1. GaAlP2 (Cm), +1.2% uniaxial strain along [010]: PBEsol+D3 m_h* (harmonic average over directions) 0.360 m_0
2. ordered Hf₀.₂₅Zr₀.₇₅O₂ (Pmm2), +2.4% biaxial strain in the (100) plane: GGA-PBEsol m_h* (harmonic average over directions) 1.226 m_0, E_strained − E_unstrained 10.31 meV/atom, half-trace of the in-plane stress tensor (compression negative) 6.135 GPa
3. Cu₃In₂AlO₆ (C2/m), +3% biaxial strain in the (001) plane, other dimensions held: GGA-PBE (remark: doubtful: the gap is so narrow that the bands may be inverted) m_h* (harmonic average over directions) 2.688 m_0
4. 2H-WSe₂, +2% uniaxial strain along [1-100], other dimensions held: optB88-vdW m_h* (harmonic average over directions) 0.758 m_0; vs measured: WSe2 (1H monolayer, P63/mmc): hole mass = 0.4 m_e (monolayer, doped, scanning SET compressibility)
5. Sc2O3 (R3m), +1.2% uniaxial strain along [11-20]: GGA-PBE m_h* (harmonic average over directions) 0.959 m_0, E_strained − E_unstrained 0.680 meV/atom, uniaxial stress σ (positive in tension) 1.520 GPa
6. Zr₃GeSi₂N₈ (Pm): RPBE m_h* (harmonic average over directions) 1.442 m_0
7. ordered Ga₀.₂₅Al₀.₇₅N (C2/m), +2% biaxial strain in the (001) plane: GLLB-SC m_h* (harmonic average over directions) 0.552 m_0
8. In2GaAlN4 (P3m1), +0.5% biaxial strain in the (0001) plane: LDA m_h* (harmonic average over directions) 0.290 m_0
9. SiO₂ (Ima2), +2.25% biaxial strain in the (100) plane: GGA-PBE (remark: doubtful) m_h* (harmonic average over directions) 3.548 m_0
10. MgCdZnO₃ (P3m1): GGA-PBE (remark: doubtful) m_h* (harmonic average over directions) 1.086 m_0
11. Rb3CsCl3I (Pm-3m), +2% uniaxial strain along [110], other dimensions held: LDA m_h* (harmonic average over directions) 1.091 m_0, E_strained − E_unstrained 1.382 meV/atom, uniaxial stress σ (positive in tension) 0.584 GPa
12. InBN2 (P3m1): LDA m_h* (harmonic average over directions) 0.435 m_0
13. MgSnS₂ (P4/nmm): r²SCAN+rVV10 m_h* (harmonic average over directions) 1.173 m_0
14. zinc-blende GaAs (F-43m): GLLB-SC m_h* (harmonic average over directions) 0.070 m_0; vs measured: hole mass = 0.5 m_e (averaged)
15. WMo3Te8 (Imm2): rev-vdW-DF2 (remark: doubtful) m_h* (harmonic average over directions) 1.512 m_0
16. ordered AlSb₀.₅As₀.₅ (Pmn2₁): GGA-PBE (remark: doubtful) m_h* (harmonic average over directions) 0.340 m_0
17. wurtzite CuCl (P63mc), -1.6% uniaxial strain along [1-100]: r²SCAN+D3(BJ) m_h* (harmonic average over directions) 1.090 m_0, E_strained − E_unstrained 0.369 meV/atom, uniaxial stress σ (positive in tension) -0.394 GPa; vs measured: unstrained CuCl (F-43m): hole mass = 2 m_e
18. willemite-II Si₃N₄, +2.4% uniaxial strain along [001]: GGA-PBE (remark: doubtful) m_h* (harmonic average over directions) 1.374 m_0
19. YAlO₃ (P3m1): r²SCAN+rVV10 m_h* (harmonic average over directions) 1.302 m_0
20. GeSi₂O₆ (C222), -2% biaxial strain in the (100) plane: optB88-vdW (remark: doubtful) m_h* (harmonic average over directions) 2.774 m_0
21. Pb3ZrTi2O9 (Cmmm), at 6 GPa: GGA-PBEsol m_h* (harmonic average over directions) 0.436 m_0
22. Hf₃SiO₈ (Immm), -1.5% biaxial strain in the (100) plane: r²SCAN m_h* (harmonic average over directions) 1.664 m_0, E_strained − E_unstrained 7.234 meV/atom, half-trace of the in-plane stress tensor (compression negative) -6.737 GPa
23. Sr7CaZr8O24 (Pm-3m): GGA-PBE (remark: doubtful) m_h* (harmonic average over directions) 1.291 m_0
24. zinc-blende AlAs, -0.8% biaxial strain in the (110) plane: r²SCAN m_h* (harmonic average over directions) 0.272 m_0, E_strained − E_unstrained 1.539 meV/atom, half-trace of the in-plane stress tensor (compression negative) -1.321 GPa
25. ordered Na₀.₆Li₀.₄F (R-3m): GGA-PBE (remark: doubtful) m_h* (harmonic average over directions) 3.175 m_0
26. InGa₃Al₂N₆ (Cm): LDA m_h* (harmonic average over directions) 0.596 m_0
27. LaYAl₂O₆ (R32): r²SCAN (remark: doubtful) m_h* (harmonic average over directions) 1.041 m_0
28. KCr₃O₈ (C2/m), +2% uniaxial strain along [001], other dimensions held: GGA-PBEsol (remark: doubtful: the gap is so narrow that the bands may be inverted) m_h* (harmonic average over directions) 2.405 m_0
29. In3GaO6 (R3), +3% shear strain between [11-20] and [0001]: GGA-PBE (remark: doubtful) m_h* (harmonic average over directions) 1.635 m_0
30. SrGeS₃ (R3m): GGA-PBEsol (remark: doubtful: the gap is so narrow that the bands may be inverted) m_h* (harmonic average over directions) 0.865 m_0
31. ScIn₄AlN₆ (Cm): GGA-PBE m_h* (harmonic average over directions) 1.384 m_0
32. ZrSnGe₄Si₂O₁₆ (Cm), -2.4% uniaxial strain along [001], other dimensions held: GGA-PBEsol m_h* (harmonic average over directions) 1.428 m_0, E_strained − E_unstrained 8.489 meV/atom, uniaxial stress σ (positive in tension) -11.23 GPa